DFT results

| Crystal | Space group | System | Theory | Remark | Result | expt. |
|---|---|---|---|---|---|---|
| stibnite Sb2S3 | Pnma | +1.5% biaxial strain in the (100) plane, other dimensions held | HSE06+D3(BJ) | - | calculated minimum direct band gap 1.970 eV | unstrained Sb2S3 (Pnma): smallest direct gap 1.72 eV (single crystal, optical absorption) |
| MgCd4Zn3S8 | P3m1 | - | HSE06 hybrid DFT | - | calculated minimum direct band gap 2.383 eV | - |
| CaZrSe3 | Pnma | - | HSE03 | - | calculated minimum direct band gap 0.843 eV | - |
| CuAl2S3I | Cm | - | r2SCAN+D4 | - | calculated minimum direct band gap 1.964 eV | - |
| C16H4Br4N4 | P-1 | +2.4% biaxial strain in the (100) plane | HSE06+D3 | - | calculated minimum direct band gap 2.397 eV; directionally averaged hole effective mass (harmonic mean) 1.565 m0; strain energy 0.885 meV per atom; mean biaxial stress (tension positive) 0.420 GPa | - |
| SnHg3S4 | P-43m | -1% biaxial strain in the (001) plane | DFT-LDA | - | calculated minimum direct band gap 0.956 eV | - |
| LaAgSeTe | R-3m | - | HSE06 hybrid DFT | - | calculated minimum direct band gap 2.159 eV | - |
| HfSnPt2S8 | C2/m | - | HSE06 hybrid DFT | - | calculated minimum direct band gap 1.456 eV | - |
| CdSiO3 | P2_1/c | - | HSEsol | - | calculated minimum direct band gap 4.342 eV | band gap 5.1 eV (powder, 10 K, synchrotron UV-VUV luminescence excitation edge) |
| ScSb2O4Cl | P4/mmm | on the lattice of LuSb2O4Cl | HSE12 | - | calculated minimum direct band gap 2.724 eV | - |
| C6H6O7 | P2_12_12_1 | - | DD-r2SCANH | - | calculated minimum direct band gap 9.063 eV | - |
| CsNaO2 | C2/c | - | r2SCAN meta-GGA | - | calculated minimum direct band gap 2.605 eV | - |
| KAg2AuS2 | C2/c | - | r2SCANh | - | calculated minimum direct band gap 2.399 eV | - |
| Cs4Te3Se | Pm | - | DFT (PBEsol) | - | calculated minimum direct band gap 1.120 eV | - |
| C6H8N2O2 | P2_1/c | at 2 GPa | rVV10 | - | calculated minimum direct band gap 2.106 eV | - |
| GaAl4N5 | I4/m | - | DFT (PBEsol) | - | calculated minimum direct band gap 3.702 eV | - |
| Ge4SSeTe2 | C2/m | - | HSE06@PBE | - | calculated minimum direct band gap 0.562 eV | - |
| InF3 | R-3c | - | GW (G0W0@PBE) | - | calculated minimum direct band gap 7.513 eV | band gap 8.2 eV |
| stannite Ag2ZnSnS4 | - | - | SCAN | - | calculated minimum direct band gap 0.584 eV | - |
| InGa2Sc3N6 | Amm2 | -2% biaxial strain in the (001) plane | r2SCAN meta-GGA | - | calculated minimum direct band gap 0.791 eV | - |
| TlRbLi2Te2 | P4mm | - | WC | - | calculated minimum direct band gap 1.643 eV | - |
| Ga3Al4P6As | R3m | +3.6% biaxial strain in the (0001) plane | ωB97X | doubtful: the result may have an error that comes from the set-up or the analysis | calculated minimum direct band gap 9.713 eV | - |
| MgBeGe2P4 | I-4 | on the lattice of MgBeSi2P4 | r2SCAN meta-GGA | - | calculated minimum direct band gap 1.453 eV | - |
| Cd2Be2SeTe3 | P3m1 | - | HSE06 hybrid DFT | - | calculated minimum direct band gap 1.536 eV; directionally averaged hole effective mass (harmonic mean) 0.338 m0 | - |